formula & space group & system & theory & remark & magnetic moment [μB per atom] & lab value \\
\hline
tetragonal Ir-Rh-Co compound IrRhCo2 & I-4m2, No. 119 & (100) slab, 3.6 Å thin film & vdW-DF-cx & - & 1.16 & - \\
hexagonal iron silicide (Fe3Si) & P6_3/mmc, No. 194 & - & v2-sregTM & - & 1.50 & Fe3Si (Fm-3m): saturation moment per atom = 1.2 μB (saturation magnetization) \\
tetragonal Ni-Fe compound Ni3Fe & P4/nmm, No. 129 & - & r2SCAN+rVV10 & - & 1.23 & Fe0.25Ni0.75 (Pm-3m): saturation moment per atom = 1.22 μB (single crystal, 300 K, atomically ordered, volume magnetization) \\
calcium vanadium oxide (CaVO3) & - & (100) thin film, about 8 Å thick, with sulfur in place of the outermost oxygen & HSE12s & - & 0.20 & - \\
tetragonal cobalt gallium germanide (CoGaGe) & P4/nmm, No. 129 & (100) slab, 7.8 Å thin film & DFT-LDA & - & 0.00 & - \\
rhombohedral Fe-Co compound FeCo3 & R-3m, No. 166 & (11-20) slab, 3.7 Å thin film & HSE06 hybrid DFT & - & 2.26 & - \\
tetragonal Hf-Ta-Mn compound Hf3TaMn4 & P4/mmm, No. 123 & (110) slab, 6.6 Å thin film & DFT (PBEsol) & - & 0.68 & - \\
trigonal Fe-Co-Pt-Ni compound Fe2Co2PtNi & P-3m1, No. 164 & - & WC & - & 1.61 & - \\
tetragonal Sc-Fe-Al compound ScFeAl2 & P4/mmm, No. 123 & - & DFT-LDA & - & 0.01 & - \\
monoclinic Fe-Pt-Pd-Mn compound Fe2Pt2PdMn3 & C2/m, No. 12 & - & DFT (PBEsol) & - & 1.96 & - \\
tetragonal Pt-Pd-Ni compound PtPd3Ni4 & I4/mmm, No. 139 & (100) slab, 9.4 Å thin film & r2SCAN meta-GGA & - & 0.65 & - \\
hexagonal zirconium cobalt carbide (ZrCoC) & P-62m, No. 189 & (10-10) slab, 5.1 Å thin film & HSE12s & - & 0.55 & - \\
monoclinic Rh-Co compound RhCo & P2/m, No. 10 & (001) slab, 12.6 Å thin film & r2SCAN meta-GGA & - & 1.42 & - \\
rhombohedral Co-Ag-Cu compound Co3Ag3Cu & R3m, No. 160 & (11-20) slab, 6.7 Å thin film & r2SCAN meta-GGA & - & 0.83 & - \\
Fe3Pd5 & P4/mmm & - & HSEsol & - & 1.45 & - \\
FeRh2Pt & I-4m2 & (100) surface, 3.8 Å film & vdW-DF-C09 & - & 1.06 & - \\
orthorhombic Fe-Co-Pt compound FeCo4Pt5 & Pmmm, No. 47 & (110) slab, 6.5 Å thin film & DFT (PBEsol) & - & 1.24 & - \\
EuPd3 & Pm-3m & (111) surface, 4.7 Å film & HSE06 hybrid DFT & - & 1.77 & - \\
triclinic CsVSSe2 & P-1, No. 2 & (100) slab, 10.9 Å thin film & r2SCAN meta-GGA & - & 0.20 & - \\
trigonal Co-Ni-Cu compound CoNiCu6 & P3m1, No. 156 & (11-20) slab, 6.2 Å thin film & r2SCAN+rVV10 & - & 0.31 & - \\
monoclinic Mn-Zn compound Mn2Zn5 & C2/c, No. 15 & - & r2SCAN+rVV10 & not the ground state & 1.08 & - \\
Co-Ni compound CoNi & - & (001) thin film, film thickness ca. 8 Å, Miller–Bravais indices {10-11} in the hexagonal parent, Ir substitution at the outermost Co positions & vdW-DF & - & 0.84 & - \\
hexagonal U-Pt compound UPt3 & P6_3/mmc, No. 194 & (10-10) slab, 9.8 Å thin film & r2SCAN meta-GGA & doubtful: the cell isn't fully relaxed & 0.46 & - \\
monoclinic Mn-Fe-Pd-Ni compound Mn7FePd6Ni2 & C2, No. 5 & - & DFT (PBEsol) & not the ground state & 2.10 & - \\